HfTiO4 (space group P-4m2) | r²SCANh | calculated smallest direct gap 3.696 eV
SnSiO4 (space group C2) | HSE06@PBE | calculated smallest direct gap 4.139 eV
Sr2TiSnO6 (space group P4/mmm), at 8 GPa | GW (G0W0@PBE) | calculated smallest direct gap 5.008 eV
M'-YTaO4 (space group P2/c), at 10 GPa | HSE06@PBE | calculated smallest direct gap 6.370 eV [experimental value: YTaO4 (C2/c) at ambient pressure: band gap 5.0 eV (transmittance)]
Mo2SeTe3 (space group P3m1), -1% uniaxial strain along [11-20] | HSE06@PBE | calculated smallest direct gap 1.482 eV
CuAu-type InGaAs2, +1.5% biaxial strain in the (001) plane | HSE06 | calculated smallest direct gap 0.283 eV [experimental value: unstrained Ga0.5In0.5As (alloy, F-43m): band gap 0.75 eV]
NaAgF2 (space group P3m1) | HSE06@PBE | calculated smallest direct gap 2.740 eV
MgZn5Se6 (space group P3m1), -0.8% biaxial strain in the (10-10) plane | PBE | calculated smallest direct gap 1.877 eV
BaCaMg4P4 (space group P2/m), on the lattice of BaCaMg4As4 | HSE06 | calculated smallest direct gap 2.012 eV
LaYSc2O6 (space group P3m1) | HSE06 | calculated smallest direct gap 5.117 eV
Sb4SeTe5 (space group Cm) | HSEsol | calculated smallest direct gap 0.551 eV
Rb3GaP2 (space group C2/c), on the lattice of K3GaP2 | PBE0@PBE | calculated smallest direct gap 2.672 eV
Y2InGaO6 (space group P-6m2), at 8 GPa | HSE06@PBE | calculated smallest direct gap 4.550 eV
iron pyrite (FeS2) | HSEsol | calculated smallest direct gap 1.805 eV
GeHfO4 (space group P21/c) | HSE06@PBE | calculated smallest direct gap 4.080 eV
Sc3InN4 (space group Pmmm), +1.5% shear strain between [100] and [010] | PBEsol0 | calculated smallest direct gap 2.443 eV